First-principles data

1. lithium bismuth zirconium oxide LiBiZr2O6 in P4/mmm: HSE06 computed min. direct gap 3.727 eV
2. cubic PbTiO3 in Pm-3m: PBE computed min. direct gap 1.707 eV
3. Pb2TiHfO6 in Amm2: GW (G0W0 from PBE) computed min. direct gap 2.939 eV
4. indium gallium aluminum arsenide InGaAlAs3 in P3m1, in the InGaAlSb3 lattice: PBEsol0 computed min. direct gap 0.650 eV
5. BAs in P63/mmc: r²SCAN (remark: doubtful: the gap is so narrow that the bands may be crossed or inverted) computed min. direct gap 0.207 eV [experiment: BAs (F-43m): smallest direct gap 4.12 eV (298 K, ellipsometry)]
6. Li4NCl in R-3m, ε_biax = -3% in the (0001) plane: HSE06@PBE computed min. direct gap 3.192 eV
7. anti-Ruddlesden-Popper Sr4Sb2O in I4/mmm: HSE06@PBE computed min. direct gap 1.746 eV
8. potassium lithium selenide KLiSe in P4/nmm, +1.6% [100] uniaxial strain: GW (G0W0 from PBE) computed min. direct gap 4.236 eV
9. NiSnO3 in R3c: HSE06 computed min. direct gap 3.032 eV, maximum site-projected spin moment 1.697 μB
10. AlBN2 in C2/m: r²SCAN computed min. direct gap 3.137 eV
11. In3AlP4 in Cm: PBE computed min. direct gap 0.972 eV [experiment: In3AlP4 (alloy, P63mc): band gap 2.05 eV (nanostructure, 300 K, cathodoluminescence)]
12. zirconium titanium oxide ZrTiO4 in P21/m: r²SCAN (remark: doubtful: the cell's symmetry or starting geometry may have kept it from a lower structure) computed min. direct gap 3.789 eV [experiment: ZrTiO4 (alloy, Pbcn): band gap 3.65 eV (diffuse reflectance at room temperature)]